DFT results

Crystal & Space group & System & Theory & Remark & Result & measured \\
\hline
MoTl₄S₄ & P4̄3m & - & DFT-LDA & doubtful & largest spin moment on one atom 0.000 μB & - \\
Co₄Si & I4/m & 120° spin spiral & WC & - & largest spin moment on one atom 0.002 μB; energy relative to the parallel start 30.54 meV per Co atom & - \\
BaNiTe2O8 & R-3 & spins up-up-down & r2SCAN meta-GGA & - & largest spin moment on one atom 1.628 μB; energy relative to the parallel start 0.818 meV per Ni atom & - \\
NiPbC₂O₆ & R3̄m & - & M05-2X & - & largest spin moment on one atom 1.820 μB & - \\
Ba3CoV2O9 & P-3m1 & - & HSE06 hybrid DFT & - & largest spin moment on one atom 2.717 μB & - \\
SnCoAg₂S₄ & I4̄ & - & DFT (PBEsol) & - & largest spin moment on one atom 1.904 μB & - \\
MnAcTeO₆ & P3̄1c & - & HSE06 hybrid DFT & - & largest spin moment on one atom 3.764 μB & - \\
Ba6Ni5O15 & R32 & - & HSE06 hybrid DFT & - & largest spin moment on one atom 1.729 μB & - \\
LiLa2RuO6 & C2/m & -3.6% biaxial strain in the (001) plane & DFT (PBEsol) & - & largest spin moment on one atom 1.399 μB; energy relative to the unstrained cell 23.70 meV/atom; mean in-plane stress, positive in tension -9.273 GPa & unstrained LiLa2RuO6 (P21/c): ordered moment 2.2 μB (powder, for Ru, neutron diffraction) \\
La2NiZrO6 & R-3 & on the lattice of La2NiTiO6 & r2SCAN+rVV10 & - & largest spin moment on one atom 1.654 μB & - \\
SnCoCl₆ & R3̄ & - & HSE06 hybrid DFT & - & largest spin moment on one atom 2.687 μB & - \\
CoRu₃MoTi₃ & P4mm & - & BLYP & doubtful: the run may have ended in a false, metastable or unconverged electronic or spin state & largest spin moment on one atom 0.000 μB & - \\
FeRuBa₂O₆ & Fm3̄m & -0.75% strain applied along the [111] axis & r2SCAN meta-GGA & - & largest spin moment on one atom 4.035 μB; energy relative to the unstrained cell 0.686 meV/atom; uniaxial stress, positive in tension -1.969 GPa & - \\
rutile VO₂ & P4₂/mnm & +2.4% strain applied along the [110] axis & HSE06 hybrid DFT & - & largest spin moment on one atom 1.028 μB & - \\
C10H12Cl2CuN4O2 & P-1 & - & rVV10 & - & largest spin moment on one atom 0.534 μB & - \\
InCr₂Hf & P4/mmm & - & r2SCAN+SOC & not the ground state & largest spin moment on one atom 2.723 μB; largest orbital moment on one atom, in size 0.047 μB & - \\
MnCs₂F₆ & P3̄m1 & ε_biax = +1% in the (0001) plane & vdW-DF-cx & - & largest spin moment on one atom 2.620 μB & - \\
VHfBr₆ & P3̄1m & two-up, one-down spin sequence & TASK & - & largest spin moment on one atom 2.579 μB & - \\
MnNaCs₂H₆ & P3̄m1 & ε_biax = +1.5% in the (0001) plane & DFT (PBEsol) & - & largest spin moment on one atom 2.074 μB; energy relative to the unstrained cell 0.614 meV/atom; mean in-plane stress, positive in tension 0.484 GPa & - \\
tetragonal spinel V₂ZnO₄ & - & ε_biax = +2% in the (100) plane & HSE06 hybrid DFT & - & largest spin moment on one atom 1.828 μB & unstrained V2ZnO4 (I41/amd): ordered moment 0.65 μB (for V, 1.8 K, neutron powder diffraction) \\
VMnCoS₄ & Cm & 120° spin spiral & AM05 & - & largest spin moment on one atom 1.090 μB & - \\
Fe₂MgSr₃O₉ & P3̄m1 & ε_biax = -4.5% in the (0001) plane & PBEsol+U & - & largest spin moment on one atom 2.958 μB & - \\
VMnInF₆ & P312 & - & PBEsol+U & - & largest spin moment on one atom 4.663 μB & - \\
NiCa₂N₂ & I4/mmm & - & HSEsol & - & largest spin moment on one atom 1.234 μB & - \\